Relaxed structures from a DFT study of Si on Hf's site in HfO2 (P21/c)

They can include metastable forms and reference structures, such as a clean host or a free molecule. Learned potentials proposed many of the starting structures, and made any amorphous part.

A periodic cell (Hf23O48Si, charge +2), relaxed in r2SCAN with forces of up to 0.32 eV/Å left:
72
Lattice="5.9776 -5.1817 -5.2301 5.9776 5.1817 -5.2301 3.3847 0 10.4407" pbc="T T T"
O 8.584 1.009 -7.096
Hf 10.222 -0.299 -6.773
Hf 7.357 2.412 -6.329
O 8.979 -1.688 -6.011
O 10.853 1.297 -5.386
O 6.2 -1.193 -5.169
O 11.283 -1.32 -5.085
O 6.261 4.231 -4.926
O 7.939 -3.506 -4.487
O 8.059 1.775 -4.388
Hf 9.725 -2.427 -4.152
Hf 9.839 2.683 -4.217
Hf 4.691 2.843 -4.097
Si 6.847 -4.75 -4.005
Hf 11.974 0.071 -3.73
Hf 6.886 0.223 -3.74
O 8.585 -0.907 -3.438
O 5.743 -3.987 -2.878
O 5.312 1.23 -2.786
O 10.432 1.263 -2.78
O 5.74 -1.384 -2.574
O 10.932 -1.356 -2.515
O 5.612 3.651 -2.381
O 2.525 0.92 -1.862
O 12.777 0.958 -1.948
O 7.6 0.783 -1.817
Hf 4.194 -0.187 -1.576
Hf 9.346 -0.224 -1.568
Hf 14.448 -0.172 -1.547
Hf 6.404 -2.685 -1.164
Hf 6.448 2.311 -1.102
O 8.2 -1.827 -0.886
O 8.192 3.345 -0.846
O 3.014 -1.594 -0.658
O 7.404 -4.465 -0.577
O 10.019 1.252 -0.163
O 4.847 1.209 -0.116
O 5.437 -1.313 0.06
O 10.496 -1.238 0.081
O 7.33 -3.62 0.67
O 12.367 1.68 0.688
O 7.184 1.673 0.808
Hf 9.035 -2.321 1.054
Hf 8.901 2.781 1.06
Hf 5.991 0.211 1.507
Hf 11.161 0.261 1.487
O 7.676 -0.984 1.784
O 12.814 -0.867 1.814
O 7.728 4.27 1.801
O 2.024 -0.298 2.192
O 9.577 -3.811 2.435
O 4.401 1.317 2.499
O 9.584 1.333 2.455
O 4.704 -1.352 2.627
O 10.056 -1.284 2.675
O 10.034 3.876 2.771
O 6.758 0.868 3.361
Hf 3.284 -0.204 3.735
Hf 8.486 -0.176 3.656
Hf 10.689 -2.773 4.047
Hf 5.565 -2.803 4.094
Hf 5.637 2.368 4.127
O 7.258 -1.654 4.404
O 7.356 3.501 4.436
O 9.135 -3.844 5.034
O 4.05 1.272 5.084
O 9.175 1.357 5.056
O 4.491 -1.264 5.326
O 6.365 1.717 6.002
Hf 8.048 -2.356 6.212
Hf 5.161 0.216 6.712
O 6.806 -0.949 7.048

A periodic cell (Hf23O48Si, charge +1, atomic moments summing to 0.9 μB), relaxed in r2SCAN with forces of up to 0.23 eV/Å left:
72
Lattice="5.9776 -5.1817 -5.2301 5.9776 5.1817 -5.2301 3.3847 0 10.4407" pbc="T T T"
O 8.571 0.97 -7.087
Hf 10.242 -0.295 -6.776
Hf 7.307 -2.785 -6.388
Hf 7.353 2.386 -6.338
O 8.993 -1.694 -6.01
O 10.808 1.312 -5.402
O 6.206 -1.199 -5.152
O 11.304 -1.272 -5.09
O 6.254 4.222 -4.95
O 7.949 -3.525 -4.467
O 8.045 1.764 -4.391
Hf 9.793 2.755 -4.187
Hf 9.753 -2.401 -4.149
Hf 12.017 0.18 -3.759
Hf 6.886 0.21 -3.725
O 8.583 -0.909 -3.431
O 5.783 -4.052 -2.912
O 5.309 1.216 -2.782
O 10.419 1.295 -2.783
O 5.739 -1.431 -2.545
O 10.933 -1.348 -2.527
O 5.628 3.635 -2.394
O 12.718 0.872 -1.854
O 7.596 0.776 -1.802
O 2.524 0.902 -1.849
Hf 4.213 -0.211 -1.571
Hf 9.365 -0.226 -1.561
Hf 14.444 -0.171 -1.547
Hf 6.438 -2.74 -1.087
Hf 6.458 2.315 -1.094
O 7.43 -4.526 -0.939
O 8.209 -1.796 -0.868
O 8.224 3.306 -0.859
O 3.005 -1.623 -0.701
O 4.849 1.235 -0.118
O 10.014 1.254 -0.149
O 5.39 -1.266 0.076
O 10.496 -1.241 0.083
O 12.351 1.699 0.73
O 7.154 1.732 0.845
O 7.139 -3.333 0.895
Hf 8.954 -2.342 1.072
Hf 8.899 2.788 1.067
Si 0.94 0.358 1.225
Hf 5.979 0.22 1.522
Hf 11.151 0.241 1.487
O 7.72 -0.854 1.777
O 12.826 -0.867 1.801
O 7.767 4.346 1.751
O 2.173 -0.491 2.009
O 9.571 -3.826 2.442
O 4.38 1.329 2.508
O 9.582 1.332 2.463
O 4.76 -1.345 2.644
O 10.045 -1.303 2.685
O 10.037 3.859 2.764
O 6.725 0.858 3.405
Hf 3.272 -0.204 3.745
Hf 8.469 -0.173 3.662
Hf 5.564 -2.803 4.098
Hf 5.608 2.386 4.135
O 7.279 -1.691 4.386
O 7.37 3.465 4.413
O 9.125 -3.835 5.001
O 4.029 1.272 5.101
O 9.163 1.347 5.06
O 4.49 -1.252 5.324
O 6.349 1.733 6.02
Hf 8.073 -2.387 6.225
Hf 8.072 2.828 6.335
Hf 5.163 0.218 6.72
O 6.832 -0.932 7.024
